Relaxed structures from a DFT study of Sc on Be's site in BeO (P63mc)

They can include metastable forms and reference structures, such as a clean host or a free molecule. Learned potentials proposed many of the starting structures, and made any amorphous part.

A periodic cell (Be51O52Sc, charge +1), relaxed in r2SCAN with forces of up to 0.37 eV/Å left:
104
Lattice="6.7271 6.991 0 -2.6908 9.3213 0 4.0363 2.3303 8.741" pbc="T T T"
Be 1.396 3.981 0.003
Be 5.303 6.124 0.004
Be 2.689 6.225 0
Be -1.286 8.453 0
Be 3.928 8.54 0.002
Be 0.118 10.854 0.003
Be 2.725 10.879 0.001
Be 5.343 10.986 0
Be 1.332 13.174 0.004
Be 4.016 13.231 -0.001
O 0.001 6.212 1.648
O -1.344 8.548 1.642
O 1.34 8.547 1.647
O 4.038 8.543 1.646
O 0 10.871 1.649
O 2.701 10.881 1.65
O 5.388 10.881 1.643
O 4.028 13.213 1.648
O 1.345 3.882 1.65
O 4.032 3.874 1.657
O 2.697 6.217 1.653
O 5.371 6.215 1.651
O 6.729 8.545 1.846
Be 2.694 3.106 2.196
Be 1.348 5.449 2.185
Be 4.025 5.425 2.196
Be 0.007 7.761 2.19
Be 2.68 7.769 2.187
Be 1.359 10.094 2.185
Be 4.04 10.101 2.185
Be 2.69 12.431 2.194
Be 5.38 12.442 2.186
Be 4.035 14.76 2.186
Be 5.34 7.746 2.254
Be -1.304 10.07 2.256
Be 6.726 10.148 2.255
O 1.342 5.441 3.823
O -0.001 7.767 3.833
O 2.691 7.772 3.828
O 1.347 10.094 3.823
O 4.042 10.098 3.826
O 5.384 12.429 3.826
O 4.039 14.763 3.825
O 2.694 3.107 3.855
O 4.036 5.429 3.854
O 5.364 7.761 3.864
O 8.086 7.756 3.865
O 6.726 10.116 3.864
O 2.685 12.432 3.855
Be 2.692 10.86 4.35
Be 1.34 3.9 4.369
Be 4.035 3.883 4.378
Be 2.678 6.225 4.351
Be 5.393 6.212 4.369
Be 1.343 8.543 4.363
Be 4.027 8.549 4.378
Be 6.727 8.546 4.377
Be 0.009 10.861 4.369
Be 5.373 10.883 4.378
Be 4.05 13.212 4.35
Be 6.727 13.208 4.364
Be 5.384 15.523 4.38
O 2.674 6.238 5.991
O 5.403 6.226 6.003
O 4.035 8.54 6.021
O 9.412 8.52 6.003
O 1.337 8.55 6.013
O 6.733 8.552 6.021
O 2.693 10.85 5.991
O 5.371 10.879 6.02
O 8.053 10.89 6.002
O 4.063 13.209 5.992
O 6.736 13.211 6.013
O 5.382 15.523 6.023
O 4.037 3.884 6.144
Be 4.035 5.543 6.481
Be 8.059 7.745 6.549
Be 2.677 7.792 6.547
Be 5.392 7.785 6.547
Be 9.329 10.047 6.484
Be 1.342 10.094 6.539
Be 4.043 10.083 6.547
Be 6.708 10.102 6.548
Be 2.783 12.375 6.478
Be 5.408 12.429 6.545
Be 8.073 12.439 6.538
Be 4.043 14.752 6.54
Be 6.73 14.759 6.554
O 4.039 5.735 8.117
O 9.158 9.95 8.119
O 2.952 12.279 8.116
O 6.703 5.406 8.206
O 8.033 7.707 8.207
O 2.659 7.831 8.203
O 5.407 7.808 8.201
O 4.059 10.057 8.199
O 6.681 10.099 8.201
O 5.454 12.426 8.202
O 8.112 12.423 8.203
O 6.726 14.758 8.212
O 8.058 17.126 8.205
Sc 4.036 3.879 8.62
Be 4.047 8.542 8.739
Be 5.374 10.868 8.739

A periodic cell (Be51O52Sc, charge -1, atomic moments summing to 1.5 μB), relaxed in r2SCAN with forces of up to 0.20 eV/Å left:
104
Lattice="6.7271 6.991 0 -2.6908 9.3213 0 4.0363 2.3303 8.741" pbc="T T T"
Be 1.373 3.986 0.004
Be 2.742 10.878 0
Be 5.363 10.999 0.009
Be 1.323 13.164 0.003
Be 4.005 13.255 -0.001
O 0.004 6.208 1.65
O 5.372 6.212 1.648
O -1.342 8.532 1.649
O 1.339 8.544 1.648
O 4.031 8.55 1.643
O 1.357 3.895 1.656
O 4.035 3.874 1.657
O 2.702 6.223 1.652
O 0.012 10.867 1.65
O 2.703 10.879 1.653
O 5.376 10.894 1.657
O 4.027 13.217 1.653
O 6.732 8.555 1.846
Be 2.687 3.098 2.183
Be 1.352 5.443 2.183
Be 4.036 5.433 2.192
Be 0 7.765 2.185
Be 2.693 7.773 2.183
Be 5.391 7.778 2.198
Be -1.355 10.099 2.198
Be 1.351 10.095 2.181
Be 4.046 10.099 2.182
Be 6.727 10.097 2.202
Be 2.691 12.43 2.19
Be 5.382 12.437 2.186
Be 4.032 14.769 2.179
O 2.68 3.096 3.828
O 1.348 5.445 3.822
O 4.034 5.426 3.837
O 0.001 7.763 3.834
O 2.688 7.772 3.828
O 1.35 10.091 3.82
O 4.042 10.094 3.829
O 2.692 12.425 3.833
O 5.387 12.433 3.828
O 4.035 14.761 3.82
O 8.084 7.746 3.856
O 5.363 7.759 3.855
O 6.719 10.121 3.858
Be 1.335 3.892 4.36
Be 4.025 3.869 4.394
Be 2.691 6.216 4.366
Be 5.382 6.213 4.37
Be 1.343 8.545 4.368
Be 4.035 8.54 4.375
Be 6.727 8.545 4.352
Be -0.003 10.857 4.36
Be 2.692 10.866 4.361
Be 5.377 10.881 4.374
Be 4.042 13.21 4.356
Be 6.734 13.205 4.37
Be 5.377 15.526 4.378
O 4.003 3.835 6.017
O 2.681 6.235 5.99
O 5.406 6.231 5.991
O 1.335 8.549 6.012
O 4.035 8.538 6.019
O 9.403 8.501 5.983
O 6.733 8.552 6.013
O 2.691 10.843 5.985
O 5.366 10.879 6.019
O 8.034 10.893 5.983
O 4.077 13.207 5.977
O 6.745 13.207 6.014
O 5.372 15.512 6.022
Be 9.322 10.046 6.519
Be 1.338 10.115 6.545
Be 4.054 5.504 6.587
Be 8.058 7.74 6.551
Be 2.68 7.781 6.558
Be 5.394 7.775 6.554
Be 4.033 10.086 6.56
Be 6.71 10.103 6.551
Be 2.773 12.401 6.552
Be 5.406 12.431 6.554
Be 8.105 12.425 6.552
Be 4.004 14.729 6.564
Be 6.724 14.756 6.552
O 4.031 5.924 8.146
O 9.053 9.884 8.094
O 3.08 12.19 8.116
O 6.709 5.401 8.222
O 8.028 7.676 8.206
O 5.443 7.838 8.202
O 2.625 7.871 8.206
O 4.068 10.016 8.204
O 6.656 10.115 8.202
O 5.493 12.433 8.205
O 8.119 12.43 8.21
O 6.727 14.76 8.209
O 8.052 17.134 8.204
Sc 4.049 3.902 8.41
Be 4.052 8.522 8.73
Be 9.332 8.489 8.734
Be 6.743 8.57 8.731
Be 2.763 10.804 8.74
Be 5.362 10.871 8.729
Be 7.994 10.85 8.728
Be 4.133 13.155 8.738

A periodic cell (Be51O52Sc, charge -3), relaxed in r2SCAN with forces of up to 0.11 eV/Å left:
104
Lattice="6.7271 6.991 0 -2.6908 9.3213 0 4.0363 2.3303 8.741" pbc="T T T"
Be -1.241 8.403 0.077
Be 0.181 10.825 0.072
O 1.341 3.891 1.644
O 4.036 3.886 1.638
O 2.687 6.222 1.629
O 5.379 6.223 1.645
O 0.011 6.19 1.652
O -1.326 8.489 1.708
O 1.342 8.542 1.651
O 6.763 8.53 1.747
O 4.023 8.561 1.65
O 0.054 10.863 1.696
O 2.71 10.885 1.659
O 5.374 10.883 1.656
O 4.026 13.204 1.662
Be 2.686 3.098 2.164
Be 1.354 5.431 2.192
Be 4.035 5.452 2.157
Be 0.018 7.744 2.219
Be 2.692 7.77 2.189
Be 5.401 7.783 2.17
Be -1.327 10.077 2.204
Be 1.375 10.089 2.216
Be 4.046 10.104 2.189
Be 6.732 10.081 2.183
Be 2.681 12.438 2.201
Be 5.381 12.426 2.189
Be 4.034 14.749 2.198
O 2.646 3.078 3.76
O 1.358 5.439 3.822
O 4.043 5.488 3.753
O 0.017 7.748 3.828
O 8.078 7.744 3.827
O 2.702 7.78 3.812
O 5.385 7.777 3.816
O 1.365 10.092 3.832
O 4.053 10.096 3.818
O 6.72 10.1 3.828
O 2.665 12.44 3.847
O 5.394 12.418 3.818
O 4.037 14.745 3.827
Be 3.94 3.937 4.329
Be 5.395 6.217 4.344
Be 1.345 3.883 4.398
Be 2.699 6.228 4.393
Be 4.041 8.537 4.369
Be 6.74 8.538 4.358
Be 1.351 8.55 4.435
Be 0.001 10.857 4.353
Be 2.7 10.87 4.388
Be 5.389 10.869 4.379
Be 4.042 13.198 4.387
Be 6.741 13.206 4.382
Be 5.39 15.518 4.426
O 3.537 4.173 5.763
O 5.384 6.247 5.942
O 9.373 8.551 5.945
O 2.64 6.324 6
O 1.351 8.493 5.99
O 4.066 8.518 6.006
O 6.731 8.537 6.004
O 2.805 10.801 5.968
O 5.378 10.848 6.019
O 7.928 10.902 5.998
O 4.154 13.124 5.967
O 6.745 13.206 6.003
O 5.474 15.571 5.98
Be 2.732 3.059 6.51
Be 4.065 5.46 6.494
Be 5.41 7.739 6.524
Be 8.094 7.713 6.508
Be 2.641 7.822 6.537
Be 4.06 10.042 6.546
Be 6.709 10.087 6.548
Be 5.448 12.425 6.543
Be 8.093 12.44 6.513
Be 6.745 14.812 6.506
Be 1.395 10.822 6.747
Be 2.832 12.333 6.697
Be 6.111 4.999 6.752
O 3.973 5.807 8.156
O 8.043 7.711 8.196
O 5.43 7.774 8.191
O 2.64 7.854 8.222
O 4.09 9.968 8.209
O 9.066 9.982 8.155
O 6.652 10.09 8.21
O 5.536 12.426 8.209
O 8.1 12.447 8.203
O 6.732 14.773 8.208
Sc 4.186 3.802 8.277
O 6.703 5.378 8.274
O 3.205 12.122 8.339
O 8.067 17.149 8.28
Be 5.377 6.262 8.739
Be 4.057 8.487 8.727
Be 6.731 8.547 8.712
Be 9.34 8.531 8.737
Be 5.363 10.862 8.73
Be 7.971 10.887 8.731
Be 6.791 13.232 8.728
Be 9.375 13.307 8.736
Be 5.36 15.505 8.691
Be 8.042 15.591 8.711

A periodic cell (Be51O52Sc, charge -2, atomic moments summing to 0.8 μB), relaxed in r2SCAN with forces of up to 0.26 eV/Å left:
104
Lattice="6.7271 6.991 0 -2.6908 9.3213 0 4.0363 2.3303 8.741" pbc="T T T"
Be 1.35 3.952 0.007
Be 5.351 10.98 0.003
Be 4.008 13.255 0
Be -1.244 8.412 0.054
Be 0.171 10.823 0.067
O 2.696 6.225 1.64
O 5.382 6.221 1.634
O 4.035 8.558 1.638
O 1.345 3.896 1.653
O 4.039 3.886 1.651
O 0.012 6.198 1.651
O -1.331 8.497 1.688
O 1.347 8.547 1.652
O 0.045 10.864 1.692
O 2.711 10.889 1.662
O 5.371 10.889 1.656
O 4.027 13.213 1.661
O 6.76 8.535 1.752
Be 2.685 3.103 2.172
Be 1.356 5.437 2.187
Be 4.039 5.446 2.175
Be 0.016 7.753 2.207
Be 2.698 7.774 2.181
Be 5.405 7.782 2.171
Be -1.335 10.082 2.199
Be 1.372 10.096 2.208
Be 4.046 10.106 2.19
Be 6.728 10.083 2.175
Be 2.683 12.443 2.209
Be 5.385 12.432 2.188
Be 4.036 14.761 2.199
O 2.641 3.089 3.783
O 1.353 5.444 3.82
O 4.033 5.465 3.794
O 0.025 7.763 3.833
O 2.694 7.788 3.819
O 5.373 7.779 3.819
O 8.077 7.753 3.835
O 1.36 10.105 3.838
O 4.036 10.108 3.832
O 6.706 10.106 3.827
O 5.398 12.429 3.818
O 4.04 14.757 3.826
O 2.669 12.451 3.857
Be 1.316 3.891 4.358
Be 3.946 3.911 4.378
Be 2.696 6.231 4.38
Be 5.393 6.223 4.351
Be 4.039 8.548 4.37
Be 6.73 8.542 4.351
Be 1.353 8.559 4.391
Be -0.011 10.868 4.352
Be 2.692 10.902 4.395
Be 5.378 10.881 4.373
Be 4.053 13.213 4.38
Be 6.742 13.215 4.373
Be 5.386 15.529 4.423
O 3.611 4.017 5.878
O 5.39 6.268 5.943
O 2.646 6.3 5.986
O 4.047 8.544 6.01
O 6.728 8.549 6.003
O 9.395 8.539 5.972
O 1.365 8.595 6.022
O 2.72 10.865 6.013
O 5.364 10.866 6.02
O 7.924 10.898 5.981
O 4.183 13.145 5.965
O 6.767 13.229 6.005
O 5.477 15.574 5.985
Be 4.114 5.427 6.527
Be 8.065 7.712 6.523
Be 5.403 7.755 6.534
Be 9.254 10.069 6.461
Be 8.1 12.45 6.522
Be 6.715 14.797 6.533
Be 2.68 7.797 6.554
Be 4.04 10.079 6.559
Be 6.679 10.088 6.55
Be 1.347 10.176 6.551
Be 5.463 12.436 6.55
Be 2.921 12.402 6.702
Be 6.158 5.052 6.755
O 9.103 9.953 8.089
O 3.99 5.852 8.155
O 8.042 7.706 8.2
O 5.44 7.796 8.195
O 2.634 7.861 8.217
O 4.094 9.976 8.208
O 6.67 10.098 8.207
O 5.538 12.43 8.21
O 8.114 12.437 8.197
O 6.737 14.772 8.211
O 8.066 17.142 8.22
Sc 4.173 3.849 8.282
O 6.714 5.388 8.287
O 3.19 12.122 8.293
Be 4.063 8.493 8.73
Be 9.348 8.517 8.718
Be 6.739 8.553 8.722
Be 5.373 10.866 8.732
Be 8.002 10.873 8.72
Be 6.797 13.225 8.739
Be 5.362 15.506 8.714

A periodic cell (Be51O52Sc, atomic moments summing to 0.8 μB), relaxed in r2SCAN with forces of up to 0.22 eV/Å left:
104
Lattice="6.7271 6.991 0 -2.6908 9.3213 0 4.0363 2.3303 8.741" pbc="T T T"
Be 5.285 6.133 0
Be 0.11 10.844 0.001
Be 2.743 10.881 0.004
Be 5.385 10.974 -0.001
Be 1.327 13.164 0.005
Be 4.018 13.244 0.004
O 0.003 6.211 1.648
O -1.341 8.542 1.647
O 1.34 8.547 1.649
O 4.032 8.545 1.646
O 5.388 10.886 1.648
O 1.351 3.884 1.652
O 4.033 3.874 1.66
O 2.697 6.218 1.655
O 5.366 6.213 1.652
O 0.006 10.871 1.654
O 2.706 10.881 1.655
O 4.029 13.216 1.654
O 6.719 8.537 1.885
Be 2.69 3.102 2.193
Be 1.347 5.44 2.182
Be 4.029 5.427 2.197
Be 0.002 7.765 2.186
Be 2.685 7.772 2.186
Be 5.365 7.761 2.248
Be -1.344 10.087 2.228
Be 1.354 10.096 2.183
Be 4.049 10.099 2.183
Be 6.723 10.101 2.222
Be 2.69 12.431 2.194
Be 5.384 12.436 2.184
Be 4.035 14.768 2.18
O 1.346 5.445 3.823
O 0.002 7.764 3.833
O 2.687 7.775 3.83
O 1.352 10.094 3.823
O 4.044 10.096 3.829
O 5.385 12.433 3.827
O 4.04 14.765 3.822
O 2.694 3.107 3.855
O 4.034 5.425 3.855
O 5.357 7.758 3.874
O 8.09 7.751 3.868
O 6.724 10.122 3.867
O 2.687 12.432 3.852
Be 1.335 3.899 4.363
Be 4.034 3.88 4.401
Be 2.682 6.225 4.356
Be 5.39 6.212 4.37
Be 1.342 8.546 4.367
Be 4.029 8.545 4.381
Be 6.729 8.548 4.363
Be 0.006 10.858 4.364
Be 2.695 10.863 4.353
Be 5.378 10.884 4.376
Be 4.049 13.215 4.352
Be 6.731 13.207 4.366
Be 5.386 15.527 4.377
O 2.673 6.24 5.989
O 5.412 6.226 5.996
O 4.036 8.539 6.025
O 9.41 8.515 5.994
O 1.339 8.554 6.017
O 6.734 8.554 6.02
O 2.693 10.845 5.987
O 5.366 10.883 6.022
O 8.044 10.894 5.993
O 4.07 13.213 5.982
O 6.74 13.211 6.015
O 5.383 15.52 6.022
O 4.036 3.883 6.128
Be 4.036 5.553 6.522
Be 9.311 10.038 6.501
Be 1.341 10.107 6.547
Be 2.793 12.368 6.514
Be 8.083 12.435 6.545
Be 4.041 14.749 6.547
Be 8.059 7.744 6.551
Be 2.678 7.79 6.557
Be 5.396 7.78 6.554
Be 4.039 10.083 6.557
Be 6.704 10.105 6.551
Be 5.408 12.434 6.554
Be 6.731 14.76 6.555
O 4.058 5.801 8.106
O 9.065 9.903 8.102
O 3.03 12.265 8.101
O 6.713 5.404 8.206
O 8.023 7.683 8.207
O 2.648 7.843 8.207
O 5.421 7.819 8.204
O 4.056 10.044 8.204
O 6.652 10.106 8.203
O 5.483 12.435 8.208
O 8.124 12.421 8.205
O 6.734 14.762 8.211
O 8.054 17.141 8.207
Sc 3.996 3.843 8.53
Be 5.413 6.3 8.74
Be 4.049 8.536 8.736
Be 6.727 8.56 8.738
Be 2.758 10.824 8.739
Be 5.361 10.875 8.736
Be 7.959 10.859 8.737

A periodic cell (Be51O52Sc, charge -5), relaxed in r2SCAN with forces of up to 0.26 eV/Å left:
104
Lattice="6.7271 6.991 0 -2.6908 9.3213 0 4.0363 2.3303 8.741" pbc="T T T"
Be 1.376 3.994 0.065
Be 5.303 6.139 0.067
Be -1.28 8.451 0.088
Be 3.921 8.535 0.084
Be 0.113 10.823 0.068
Be 5.348 10.994 0.086
O 4.044 3.883 1.621
O 0.009 6.196 1.643
O 2.689 6.252 1.605
O 1.32 8.542 1.643
O 2.688 10.855 1.607
O 4.053 13.207 1.607
O 1.393 3.938 1.71
O 5.408 6.162 1.715
O -1.347 8.473 1.744
O 3.972 8.585 1.747
O 0.056 10.88 1.71
O 5.318 10.911 1.747
O 6.732 8.554 1.834
Be 2.676 3.094 2.143
Be 4.033 5.475 2.119
Be 2.733 12.401 2.081
Be 1.359 5.46 2.203
Be 0 7.748 2.221
Be 2.668 7.783 2.209
Be 5.376 7.771 2.182
Be -1.34 10.084 2.196
Be 1.358 10.093 2.203
Be 4.011 10.114 2.229
Be 6.721 10.118 2.183
Be 5.377 12.442 2.208
Be 4.039 14.725 2.229
O 2.631 3.079 3.706
O 4.019 5.507 3.681
O 2.76 12.376 3.655
O 1.346 5.463 3.817
O 0.013 7.76 3.819
O 2.684 7.774 3.82
O 5.368 7.775 3.841
O 8.074 7.754 3.836
O 1.355 10.087 3.82
O 4.037 10.09 3.849
O 6.707 10.124 3.84
O 5.389 12.435 3.821
O 4.036 14.737 3.843
Be 4.044 3.88 3.95
Be 1.338 3.901 4.368
Be 2.692 6.214 4.376
Be 5.385 6.213 4.37
Be 1.342 8.538 4.444
Be 4.028 8.535 4.388
Be 6.732 8.551 4.359
Be -0.001 10.876 4.368
Be 2.685 10.866 4.379
Be 5.375 10.888 4.387
Be 4.028 13.195 4.378
Be 6.728 13.217 4.442
Be 5.389 15.53 4.44
O 4.073 3.882 5.379
O 2.749 6.223 5.945
O 5.411 6.273 5.938
O 9.385 8.587 5.942
O 2.73 10.821 5.943
O 8 10.878 5.932
O 1.37 8.402 5.979
O 4.048 8.534 6.012
O 6.729 8.567 6.003
O 5.357 10.867 6.011
O 4.022 13.145 5.951
O 6.591 13.259 5.977
O 5.496 15.622 5.981
Be 3.016 3.255 6.404
Be 4.024 5.096 6.417
Be 2.427 12.613 6.431
Be 2.662 7.724 6.515
Be 5.402 7.74 6.519
Be 8.122 7.763 6.502
Be 3.997 10.093 6.534
Be 6.742 10.136 6.52
Be 5.367 12.469 6.514
Be 6.731 14.757 6.475
Be 6.041 5.053 6.796
Be 1.357 10.89 6.794
Be 8.763 12.012 6.793
O 8.038 7.687 8.195
O 2.636 7.837 8.197
O 5.448 7.826 8.185
O 4.048 10.004 8.204
O 6.641 10.136 8.191
O 5.47 12.431 8.194
O 6.729 14.756 8.202
O 6.695 5.395 8.287
O 8.127 12.418 8.281
O 8.055 17.137 8.276
Sc 4.038 3.889 8.374
O 4.029 5.884 8.528
O 9.021 9.884 8.537
O 3.071 12.19 8.507
Be 4.047 8.492 8.701
Be 6.755 8.59 8.681
Be 5.329 10.882 8.702
Be 6.78 13.194 8.656
Be 5.357 15.489 8.652
Be 8.052 15.585 8.658

A periodic cell (Be51O52Sc, charge -4, atomic moments summing to 0.7 μB), relaxed in r2SCAN with forces of up to 0.41 eV/Å left:
104
Lattice="6.7271 6.991 0 -2.6908 9.3213 0 4.0363 2.3303 8.741" pbc="T T T"
Be 1.354 3.971 0.03
Be 5.299 6.173 0.026
Be 3.927 8.549 0.027
Be 5.344 10.98 0.032
Be -1.264 8.427 0.097
Be 0.138 10.825 0.082
O 4.043 3.888 1.622
O 0.014 6.191 1.645
O 2.687 6.241 1.607
O 1.329 8.54 1.648
O 2.704 10.86 1.63
O 4.044 13.206 1.628
O 1.355 3.915 1.674
O 5.398 6.209 1.669
O 4.005 8.566 1.696
O 0.071 10.874 1.723
O 5.353 10.895 1.703
O -1.336 8.462 1.754
O 6.74 8.55 1.846
Be 2.674 3.092 2.132
Be 4.038 5.476 2.111
Be 2.717 12.413 2.118
Be 1.361 5.446 2.19
Be 0.011 7.738 2.228
Be 2.68 7.777 2.196
Be 5.386 7.777 2.208
Be -1.323 10.073 2.204
Be 1.369 10.086 2.217
Be 4.037 10.102 2.208
Be 6.726 10.105 2.212
Be 5.384 12.436 2.193
Be 4.034 14.739 2.216
O 2.626 3.069 3.704
O 4.035 5.513 3.684
O 2.728 12.4 3.712
O 1.371 5.441 3.821
O 0.023 7.734 3.839
O 8.088 7.738 3.846
O 2.699 7.771 3.821
O 1.362 10.079 3.831
O 4.053 10.091 3.834
O 5.408 12.427 3.822
O 4.03 14.742 3.836
O 5.374 7.768 3.851
O 6.725 10.119 3.859
Be 4.012 3.897 4.018
Be 1.367 3.878 4.38
Be 2.719 6.213 4.379
Be 5.386 6.204 4.374
Be 1.354 8.536 4.444
Be 4.037 8.538 4.388
Be 6.744 8.536 4.361
Be 0.008 10.865 4.374
Be 2.694 10.865 4.377
Be 5.385 10.879 4.389
Be 4.043 13.198 4.374
Be 6.752 13.196 4.405
Be 5.392 15.514 4.437
O 3.912 3.967 5.466
O 2.745 10.831 5.937
O 4.097 13.162 5.937
O 2.709 6.211 5.988
O 5.376 6.242 5.961
O 1.377 8.41 5.989
O 4.055 8.527 6.016
O 6.741 8.548 6.005
O 9.385 8.582 5.959
O 5.379 10.861 6.018
O 8.041 10.885 5.988
O 6.752 13.165 6.022
O 5.505 15.579 5.987
Be 2.33 12.644 6.429
Be 2.897 3.193 6.509
Be 4.063 5.222 6.515
Be 5.406 7.732 6.525
Be 8.124 7.735 6.509
Be 2.677 7.752 6.532
Be 4.005 10.095 6.538
Be 6.746 10.103 6.535
Be 5.377 12.442 6.532
Be 6.754 14.778 6.506
Be 8.154 12.393 6.552
Be 6.099 5.012 6.793
Be 1.387 10.869 6.789
O 8.039 7.697 8.194
O 2.641 7.844 8.207
O 5.44 7.809 8.185
O 4.06 9.995 8.2
O 6.641 10.122 8.192
O 5.489 12.433 8.195
O 8.097 12.442 8.226
O 6.732 14.76 8.205
O 6.701 5.391 8.286
O 4.008 5.855 8.329
O 9.033 9.925 8.322
O 8.06 17.142 8.277
Sc 4.111 3.852 8.414
O 3.119 12.162 8.532
Be 4.054 8.496 8.709
Be 6.741 8.575 8.689
Be 5.333 10.877 8.713
Be 6.771 13.211 8.709
Be 5.358 15.499 8.669
Be 8.053 15.59 8.682

A periodic cell (Be111O112Sc, charge +1), relaxed in r2SCAN with forces of up to 0.13 eV/Å left:
224
Lattice="-1.3454 11.6517 -4.3705 -9.4179 6.991 4.3705 9.4179 -2.3303 8.741" pbc="T T T"
O -1.347 8.551 -2.722
O -2.696 10.877 -2.723
O 0.005 10.876 -2.723
O -4.037 13.2 -2.721
Be -1.346 10.096 -2.179
Be -2.732 12.404 -2.109
O 0 3.403 -0.616
O -1.374 5.507 -0.536
O -2.697 7.789 -0.536
O 0 7.791 -0.535
O -4.039 10.1 -0.533
O -1.347 10.108 -0.533
O 1.346 10.102 -0.534
O -5.38 12.425 -0.533
O -2.707 12.419 -0.496
O -6.712 14.743 -0.536
Sc 0.002 1.555 -0.117
Be -1.393 4.001 0.004
Be -2.71 6.251 0.004
Be 0.001 6.253 0.001
Be -4.036 8.551 -0.001
Be -1.347 8.556 0.002
Be 1.35 8.553 0.003
Be -5.378 10.877 0.001
Be -2.694 10.867 0.02
Be 0.002 10.866 0.02
Be -6.721 13.201 -0.002
Be -4.044 13.206 0.021
Be -1.345 13.204 0.018
Be -8.05 15.5 0.003
Be -5.373 15.53 0.001
Be -9.342 17.767 0.003
O -4.03 3.881 1.65
O -4.023 8.549 1.649
O -6.696 8.553 1.628
O -8.051 10.899 1.629
O 2.676 10.878 1.648
O -6.717 13.215 1.648
O -5.376 15.537 1.65
O -1.341 3.888 1.65
O 1.341 3.887 1.651
O -5.375 6.211 1.653
O -2.689 6.221 1.655
O 0.001 6.22 1.652
O 2.692 6.218 1.657
O -1.342 8.548 1.652
O 1.345 8.547 1.653
O 4.032 8.544 1.654
O -5.377 10.878 1.654
O -2.691 10.872 1.661
O -0.005 10.873 1.66
O -9.418 13.213 1.652
O -4.037 13.207 1.661
O -1.346 13.205 1.659
O -8.067 15.532 1.654
O 0 1.554 1.838
Be -2.693 3.108 2.193
Be 2.694 3.107 2.193
Be -4.026 5.436 2.188
Be 4.031 5.43 2.188
Be -1.344 5.455 2.196
Be 1.347 5.453 2.196
Be -5.347 7.764 2.179
Be -2.68 7.774 2.19
Be 0.001 7.775 2.19
Be 2.683 7.769 2.191
Be -6.716 10.106 2.172
Be -4.032 10.099 2.191
Be -1.347 10.097 2.195
Be 1.335 10.098 2.191
Be 4.002 10.096 2.179
Be -5.379 12.432 2.189
Be -2.691 12.428 2.192
Be -0.001 12.427 2.192
Be -8.058 12.462 2.178
Be -9.416 14.768 2.187
Be -6.717 14.765 2.188
Be -4.038 14.759 2.191
Be -8.058 17.08 2.192
Be 1.387 0.752 2.262
Be 0 3.156 2.264
O 4.039 0.778 3.838
O -2.682 3.102 3.84
O 2.685 3.1 3.841
O 5.379 3.106 3.837
O -6.681 5.378 3.834
O -4.016 5.428 3.837
O -1.339 5.438 3.843
O 1.342 5.435 3.843
O 4.022 5.418 3.839
O -7.818 7.621 3.754
O 5.338 7.709 3.833
O -5.308 7.76 3.834
O -2.669 7.768 3.841
O 0 7.765 3.842
O 2.674 7.758 3.841
O 6.472 9.951 3.755
O -6.743 10.09 3.837
O -4.036 10.1 3.841
O -1.35 10.097 3.843
O 1.324 10.096 3.841
O 3.963 10.09 3.834
O -5.381 12.429 3.839
O -2.691 12.427 3.84
O -0.002 12.428 3.839
O -8.043 12.498 3.834
O -6.716 14.779 3.838
O -4.039 14.758 3.837
O 1.361 0.767 3.874
O 0 3.124 3.878
Be 4.034 -0.774 4.37
Be 2.7 1.554 4.391
Be 5.38 1.557 4.37
Be -1.35 3.892 4.394
Be 1.352 3.89 4.394
Be 4.032 3.875 4.373
Be -5.348 6.197 4.37
Be -2.679 6.215 4.375
Be 0.002 6.216 4.379
Be 2.684 6.207 4.375
Be 5.361 6.179 4.373
Be 6.653 8.445 4.373
Be -6.603 8.529 4.374
Be -3.995 8.547 4.375
Be -1.336 8.546 4.377
Be 1.336 8.543 4.375
Be 4.006 8.527 4.369
Be -5.372 10.88 4.374
Be -2.69 10.876 4.374
Be -0.011 10.875 4.374
Be 2.65 10.874 4.375
Be 5.258 10.86 4.374
Be -8.025 10.992 4.375
Be -6.706 13.241 4.376
Be -4.034 13.201 4.37
Be -1.346 13.2 4.371
Be 1.343 13.202 4.37
Be -5.378 15.544 4.371
Be -2.692 15.519 4.356
O 6.697 -0.768 5.999
O 2.692 1.555 6.032
O 5.378 1.556 6.024
O -1.347 3.889 6.038
O 1.349 3.887 6.038
O 4.034 3.881 6.023
O 6.719 3.896 6.017
O -5.376 6.213 6.02
O -2.684 6.215 6.029
O 0.001 6.214 6.035
O 2.687 6.211 6.029
O 5.375 6.212 6.023
O -6.726 8.538 6.019
O -4.03 8.545 6.024
O -1.34 8.544 6.03
O 1.341 8.542 6.029
O 4.033 8.543 6.019
O -5.388 10.868 6.021
O -2.693 10.873 6.023
O -0.003 10.874 6.023
O 2.686 10.871 6.024
O -4.043 13.191 6.019
O -1.346 13.199 6.025
O 1.351 13.191 6.018
O -2.699 15.505 6
Be 6.716 0.784 6.542
Be 8.059 3.14 6.549
Be -4.057 14.731 6.548
Be -1.345 14.745 6.542
Be 4.032 0.777 6.559
Be 0.001 3.105 6.559
Be 2.694 3.106 6.562
Be 5.378 3.112 6.555
Be -4.03 5.435 6.555
Be -1.342 5.44 6.566
Be 1.344 5.439 6.566
Be 4.033 5.432 6.556
Be 6.721 5.445 6.556
Be -5.365 7.762 6.563
Be -2.686 7.77 6.555
Be 0 7.766 6.563
Be 2.688 7.766 6.553
Be 5.368 7.759 6.562
Be -4.035 10.097 6.558
Be -1.346 10.1 6.554
Be 1.339 10.098 6.556
Be 4.021 10.091 6.562
Be -2.693 12.422 6.555
Be 0.002 12.422 6.555
Be 2.695 12.42 6.556
O 4.035 0.776 8.209
O 6.742 0.769 8.207
O 0.001 3.102 8.204
O 2.695 3.105 8.207
O 5.381 3.109 8.209
O -4.037 5.441 8.203
O -1.338 5.442 8.234
O 1.339 5.442 8.235
O 4.039 5.436 8.204
O -2.693 7.773 8.202
O 0.001 7.761 8.233
O 2.696 7.771 8.201
O -1.347 10.103 8.203
O 1.346 10.101 8.204
O -2.692 12.427 8.207
O 0.002 12.426 8.209
O -1.345 14.775 8.206
Be 5.371 1.56 8.743
Be 1.348 3.866 8.726
Be 4.036 3.884 8.74
Be -2.705 6.224 8.726
Be 2.707 6.221 8.725
Be -1.358 8.557 8.725
Be 1.359 8.555 8.725
Be -2.695 10.876 8.738
Be -0.001 10.874 8.738
Be -1.345 13.192 8.741
Be 0.001 6.216 8.753
O 1.356 3.854 10.37
O -1.366 8.569 10.37
O 0.001 6.215 10.53
Be 2.713 3.078 10.919
Be -1.443 5.381 10.855
Be 1.444 5.381 10.855
Be 0 7.882 10.855
